Computed values

Ag₃Cu₉Sn₄ in #6 (+1.5% uniaxial strain parallel to [001]) was studied in SevenNet-l3i5 (machine-learned potential), where its V/N equals 15.8 Å³/atom. Mn₂SiO₄ in #121 was studied in PET-OMat-S (machine-learned potential) (remark: not the ground state; without LO-TO splitting), where its highest optical phonon frequency at Γ equals 864 1/cm. Within AM05, Ge₂N₂O in #36 ((010) plane strained biaxially by -1%) is found to have a harmonic mean of the directional hole effective masses of 1.516 m₀. Within HSE06@PBE, BeZn3Te4 in Cc is found to have a theoretical bandgap of 2.44 eV. K2TaNbO6 in P4mm (+2% biaxial strain in the (001) plane) was studied in DFT-PBEsol (remark: doubtful), where its harmonic mean of the directional hole effective masses equals 1.567 m₀. γ-Li₃VO₄ (+1.5% uniaxial strain parallel to [001]) was studied in DFT (r2SCAN), where its V/N equals 10.8 Å³/atom. Measurements on unstrained Li3VO4 (Pmn21) find a volume of 10.65 Å³/atom (diffraction). ScIn₂Al₃N₆ in #156 was studied in MACE-MPA-0 (machine-learned potential), where its bulk modulus equals 158 GPa. Within DFT-PBEsol, PdNiGeSi in #6 ((001) plane strained biaxially by +1.5%) is found to have a V/N of 14.1 Å³/atom. Within DFT-PBE, Zr₅CuPb₃ in #193 (at 0.5 GPa) is found to have a V/N of 22.0 Å³/atom. Within r2SCAN+rVV10, CuGaF₄ in #166 (remark: doubtful) is found to have a near-Fermi-level density of states (DOS, window half-width ≈ 0.2 eV) of 0.268 states/eV per atom. LuAlO3 in Imma was studied in DFT-PBEsol, where its V/N equals 9.9 Å³/atom. Within rev-vdW-DF2, GeBi₄Te₇ in #164 ((0001) plane strained biaxially by +2%) is found to have a strain energy E_s of 5.023 meV per atom and a mean in-plane stress σ_∥ (positive = tensile) of 1.208 GPa.